Calculated properties

Compound; Space group; Theory; Remark; Cell volume per atom [Å3/atom]; expt.
HfAu2; I4/mmm; DFT (PBE); -; 19; -
rhenium(VII) oxide; P2_12_12_1; DFT (PBE); it relaxed far from the starting structure; 17; volume = 14.38 Å³/atom (diffraction)
rhombohedral CsGeCl3; R3m; revPBE; it relaxed far from the starting structure; 43; -
MgFe2O4; Imma; r2SCAN meta-GGA; -; 10; MgFe2O4 (P4122): volume = 9.98 Å³/atom (diffraction)